Computed values

S2Se2SnTi (C2/m) was studied in rVV10, where its enthalpy of formation equals -0.76 eV atom⁻¹.
Within HSE06+D3(BJ), C3I6 (P-1) (on the lattice of C3Br6) is found to have a computed band gap of 0.86 eV.
Within PBEsol, FePd5V2 (P-4m2) (with the lattice vectors of V2FeCu5) (remark: doubtful) is found to have a magnetization M of 0.02 μB/atom.
CSe2Ti6 (C2/m) (ε_biax = -2.4% in the (001) plane) was studied in PBEsol, where its computed band gap equals 0.00 eV.
AgBiCu (I4/mmm) (ε = +2.4% along [100], all other strain components zero) was studied in LDA, where its DOS near EF (about ±0.2 eV) equals 0.442 states/eV per atom, its E_strained − E_unstrained equals 4.139 meV/atom and its σ_uniaxial (tensile > 0) equals 2.830 GPa.
potassium hexafluorobromate (KBrF6) (R-3m) was studied in HSE06 (remark: doubtful: it includes the strain energy of another functional's geometry), where its enthalpy of formation equals -1.42 eV atom⁻¹.
Experiment gives unstrained KZnF3 (Pm-3m) an electronic permittivity of 2.17 (single crystal, infrared reflectivity at room temperature) and a refractive index of 1.53 (at 589 nm). cubic perovskite potassium zinc fluoride (ε_biax = +2.4% in the (110) plane) was studied in PBEsol, where its softest optical mode frequency at q = 0 (negative if unstable) equals 96.46 cm^-1, its one-third of the trace of the high-frequency dielectric tensor equals 2.398 and its direction-averaged n(0) equals 1.549.
O6P4S (P21/c) (external pressure of 1 GPa) was studied in r2SCAN+D3(BJ), where its computed band gap equals 3.47 eV.
Cr2MgO6Ta (R3) was studied in CHGNet 0.3.0 (machine-learned potential), where its volume equals 11.3 Å³/atom.
HfV2C2 (R-3m) was studied in PET-OMAD-S (machine-learned potential), where its enthalpy of formation equals -0.62 eV atom⁻¹.
CsF6LaZn (P312) was studied in PBEsol (remark: doubtful), where its orientationally averaged effective hole mass (harmonic average) equals 7.136 m_e.
Within LDA, Cd2Pb2STe3 (C2/m) is found to have a DOS near EF (about ±0.2 eV) of 0.091 states/eV per atom.
Ni4Pd3Pt (Cm) (FM) was studied in PBEsol, where its magnetization M equals 0.53 μB/atom.
Experiment gives unstrained Cr2Zr (Fd-3m) a volume of 15.65 Å³/atom (diffraction). cubic Laves phase Cr2Zr (ε_biax = +1.5% in the (111) plane) was studied in r2SCAN, where its volume equals 15.0 Å³/atom.
Within r2SCAN, Al3PtAu2 (P4/mmm) is found to have a computed band gap of 0.00 eV.
Within r2SCAN, Ba6MgO2Pb (Fm-3m) (ε_biax = -1% in the (001) plane) is found to have a DOS near EF (about ±0.2 eV) of 0.865 states/eV per atom, an E_strained − E_unstrained of 1.038 meV/atom and an avg. in-plane stress (+ = tension) of -0.547 GPa.
Within WC, SbCr2AlO6 (R3) is found to have a magnetization M of 0.60 μB/atom.
Within r2SCAN+D3(BJ), C2H2N2S2 (Pbca) (at 1.5 GPa) (remark: without LO-TO splitting) is found to have a top zone-centre optical mode of 3191 cm^-1.
Within TM, CoCu5 (P2/m) (remark: doubtful: it includes the strain energy of another functional's geometry) is found to have an enthalpy of formation of 0.08 eV atom⁻¹.
N (P63/mmc) was studied in rev-vdW-DF2 (remark: doubtful), where its orientationally averaged effective hole mass (harmonic average) equals 3.211 m_e.
When C4H10N4O2 (P-1) at ambient pressure is measured, the volume is 8.77 Å³/atom (295 K, diffraction). Within r2SCAN+rVV10, C4H10N4O2 (P-1) (at 2 GPa) is found to have a volume of 7.4 Å³/atom.
HfInPd2 (P4/mmm) was studied in HSE06, where its softest optical mode frequency at q = 0 (negative if unstable) equals 83.09 cm^-1.
Au2GdPb (Fm-3m) was studied in HSE06, where its DOS near EF (about ±0.2 eV) equals 0.327 states/eV per atom, its spin polarization P close to the Fermi level equals 1.28 %, its G_VRH equals 18.32 GPa, its aggregate Young's modulus Y (VRH) equals 51.30 GPa, its c11 equals 91.83 GPa and its c12 equals 82.32 GPa.
Within PBEsol+DMFT, AgAl6Co (R3m) is found to have a largest lasting magnetic moment of any d shell in the paramagnetic regime of 0.538 μB, a maximum short-time (τ = 0) d-shell moment of 1.515 μB and a mass enhancement factor of 1.458.